tetragonal Ag2BeGeS4 (I-4), Er replacing Ag, 2c site (0, 0.5, 0.25), most favorable growth conditions for this defect by r²SCAN with HSE06 band edges (remark: further charges may be stable) -> formation energy with the Fermi level at midgap 2.36 eV
Si2N2O (Cmc21), Al on Si's site next to a vacancy of O by PBE0 -> pairing energy (positive means attraction) for Al_Si[1-] + V_O[2+] → (Al_Si-V_O)[1+] 1.96 eV, pairing energy (positive means attraction) for Al_Si[1-] + V_O[0] → (Al_Si-V_O)[1-] 0.38 eV
C40 VSi2 (P6422), (10-11) surface, ending in half a plane of Si over Si by r2SCAN -> outward displacement of the outermost Si atoms relative to the slab centre -0.11 Å
(101)-oriented SrHf(AsO4)2 surface (C2/m), 2 O termination above 2 O and As by r2SCAN -> energy of occupied surface states above the valence band maximum 0.43 eV, mean tensile surface stress (τ_11 + τ_22)/2 1.5 N/m
schafarzikite-type zinc antimonite, point defect V_Zn by r²SCAN with HSE06 band edges -> no. of unpaired e⁻ (charge -1) 1, no. of unpaired e⁻ (charge -2) 0.00
molybdenum dinitride (MoN2) (P63/mmc), point defect V_N by r²SCAN with HSE06 band edges -> no. of unpaired e⁻ (charge +1) 0.00, no. of unpaired e⁻ (charge 0) 1, no. of unpaired e⁻ (charge -1) 0.00, no. of unpaired e⁻ (charge -2) 1
(01-12)-oriented Mg2B surface (R3m), half a layer of Mg termination above Mg and, on the other side, half a layer of Mg termination above B by r2SCAN -> mean E_surf 1.14 J/m², mean tensile surface stress averaged over in-plane directions 1.0 N/m
C8H5N4NaO4 (P-1) by r²SCAN+rVV10 -> exfoliation energy without layer relaxation 34.2 meV/Å², bulk interlayer spacing 6.66 Å, d_min (interlayer, atom to atom) 1.76 Å
(010)-oriented Zn2PN3 surface (Cmc21), N termination above Zn2P, from the bulk band edges by HSE06 -> electron affinity (EA) 2.05 eV
ordered ZnSe0.5S0.5 (P3m1), point defect N_Se by r²SCAN with HSE06 band edges -> charge-state transition level (0/1-) referenced to the VBM 0.13 eV, charge-state transition level (0/1-) under the CBM 2.53 eV
C9H21P (P-1), point defect N_C, 2i Wyckoff site with reduced coordinates (0.22, 0.33, 0.44) by r²SCAN+rVV10 with HSE06 band edges -> zero-phonon energy for hole capture at a centre of charge -1 2.99 eV, reorganisation energy λ for hole capture by a centre of charge -1 1.07 eV, PL band maximum ħω_max for radiative capture of a VBM hole in charge state -1 1.92 eV, spectral width of the emission at T = 300 K (h⁺ capture, initial q = -1) 0.67 eV
Al0.75Ga0.25N (P63mc), random alloy by HSE06 -> computed energy gap including spin-orbit interaction 4.89 eV, computed bowing parameter b of the energy gap 0.58 eV; vs observed: Al0.75Ga0.25N (alloy, wurtzite, P63mc): band gap = 5.25 eV (film, 300 K, deep-UV photoluminescence)
(01-1)-oriented ordered Ba0.75Sr0.25MoO4 surface (P1), BaSr termination above 2 O, from the bulk band edges by r2SCAN -> electron affinity (EA) 1.74 eV
rubidium hydroxide (RbOH) (Cmc21), (130)-oriented surface, RbH termination above O, from the bulk band edges by HSE06 -> electron affinity (EA) -1.01 eV
(10-2)-oriented Y2OS2 surface (P21/c), S termination above Y by r2SCAN -> outward displacement of the outermost S atoms relative to the slab centre -0.11 Å
(103)-oriented ScZr2Ru3 surface (P4/mmm), ScZr2Ru3 termination above ScZr2Ru3 by r2SCAN -> mean tensile surface stress (τ_11 + τ_22)/2 2.2 N/m